Compound; Space group; Case; Theory; Result; experiment
monoclinic C7H4Br2Se; P21/m; -; MS-PBEl; conduction-band effective mass 1.34 m_e; -
trigonal tantalum molybdenum nitride Ta3MoN2; P3m1; +3% isotropic strain within the (0001) plane; PET-MAD-S 1.6 (machine-learned potential); volume per atom 13.5 Å³ per atom; -
CdI2-type ferrous bromide; P-3m1; 120° magnetic spiral; LDA; "density of states N(E) averaged over approximately EF ± 0.4 eV 1.217 states/eV per atom; maximum atom-resolved spin moment 3.248 μ_B; energy relative to the FM-initialized state 110.1 meV per Fe atom"; FeBr2 (CdI2 type, P-3m1): ordered moment = 4.4 μB (for Fe, extrapolated to 0 K)
δ-titanium dihydride; -; uniaxial [110] strain of +1%; PET-MAD-S 1.6 (machine-learned potential); volume per atom 7.2 Å³ per atom; unstrained TiH2 (Fm-3m): volume = 7.42 Å³/atom (diffraction)
rhombohedral hafnium titanium sulfide Hf3TiS8; R-3m; -; rev-vdW-DF2; "elastic stiffness constant C33 36.70 GPa; elastic stiffness constant C44 3.78 GPa; isotropic Poisson ratio (VRH) 0.281"; -
FeS2I; C2/m; -; PBEsol; calculated electronic band gap 0.00 eV; -
cubic yttrium silver oxide YAg7O12; Im-3; -; PBEsol; density of states N(E) averaged over approximately EF ± 0.4 eV 0.356 states/eV per atom; -
monoclinic Zn2Au3AgMg2Ca2; C2; -; r2SCAN; density of states N(E) averaged over approximately EF ± 0.2 eV 0.383 states/eV per atom; -
tetragonal Ta-Mn compound Ta4Mn; I4/m; -; r2SCAN+rVV10; volume per atom 16.4 Å³ per atom; -
tetragonal Y-Rh-Ga-Sn compound YRh2GaSn; P4/nmm; -; MVS; density of states N(E) averaged over approximately EF ± 0.2 eV 0.674 states/eV per atom; -
hexagonal rubidium telluride RbTe; P-62m; at a pressure of 0.5 GPa; HSE06; conduction-band effective mass 0.24 m_e; -
TiNiAl4; P-1; -; MEAM (force field); bulk elastic modulus 117 GPa; -